First-principles data

According to PET-OMAD-S (machine-learned potential), In2GaAlN4 (P3m1) has an atomic volume of 13 Å3/atom.

At the DFT-LDA level, BaMg2Sb2 (P-3m1) shows an atomic volume of 31 Å3/atom. Measurements on BaMg2Sb2 (P-3m1) find a volume of 31.92 Å³/atom (diffraction).

According to SevenNet-l3i5 (machine-learned potential), MgZn3Te3Se (Amm2) has an atomic volume of 29 Å3/atom.

At the EAM (force field) level, orthorhombic ordered Mo0.5W0.5Co3 (Cmmm) shows an atomic volume of 12 Å3/atom.

According to r2SCAN+D3(BJ), triclinic AsOF (P-1) (under 2 GPa pressure) has an atomic volume of 14 Å3/atom.

At the DFT-LDA level, orthorhombic ZnCa3O4 (Cmmm) (-2.4% uniaxial strain parallel to [001]) shows an atomic volume of 12 Å3/atom.

According to PET-OMat-S (machine-learned potential), CaSnO3 (R-3) has an atomic volume of 14 Å3/atom. Measurements on CaSnO3 (R-3) find a volume of 13.29 Å³/atom (diffraction).

At the r2SCAN+D3(BJ) level, rhombohedral Cu2TeBr6 (R-3) (+2.4% uniaxial strain parallel to [1-100]) shows an atomic volume of 28 Å3/atom.

According to r2SCAN-L, InPtAl5 (P4/mmm) has an atomic volume of 18 Å3/atom.

At the MACE-MPA-0 (machine-learned potential) level, rhombohedral AuCa2As (R3m) shows an atomic volume of 29 Å3/atom.

According to HSE06 hybrid DFT, monoclinic ordered Rb0.5Cs0.5AgTe (C2/m) has an atomic volume of 37 Å3/atom.

According to DFT-LDA, orthorhombic ordered Ga0.75Al0.25Sb0.25As0.75 (Pmm2) has an atomic volume of 24 Å3/atom.

At the r2SCAN meta-GGA level, rhombohedral MgRh3Ca2 (R-3m) shows an atomic volume of 19 Å3/atom.

According to rMS-RPBEl, monoclinic AuAg2Pd3O6 (P2/m) has an atomic volume of 14 Å3/atom.

According to HSE06 hybrid DFT, tetragonal ZnAu2SiS4 (I-4) has an atomic volume of 21 Å3/atom.

At the rVV10 level, K2CaMgAs2 (P-4m2) shows an atomic volume of 30 Å3/atom.

According to DFT (PBEsol), tetragonal Al8NiSc2 (P4/mmm) has an atomic volume of 16 Å3/atom.

According to r2SCAN+rVV10, theta-manganese mononitride has an atomic volume of 9 Å3/atom.

According to PET-OMAD-S (machine-learned potential), rhombohedral NaLuSSe (R-3m) has an atomic volume of 23 Å3/atom.

According to rVV10, Zr3SSe5 (P3m1) (-1% biaxial strain in the (0001) plane) has an atomic volume of 25 Å3/atom.

According to DFT (PBEsol), tetragonal europium dicarbide (EuC2) (I4/mmm) ((001) in-plane biaxial strain of +2%) has an atomic volume of 16 Å3/atom. In the lab, unstrained EuC2 (C2/c) shows a volume of 18.70 Å³/atom (298 K, diffraction).

According to r2SCAN+D4, cubic Rb3SeO4H (P-43m) has an atomic volume of 22 Å3/atom.

According to BEEF-vdW, cubic MgCuAgSc (F-43m) has an atomic volume of 18 Å3/atom.

At the r2SCAN meta-GGA level, Ba2Cu2STe2 (C2/m) shows an atomic volume of 28 Å3/atom.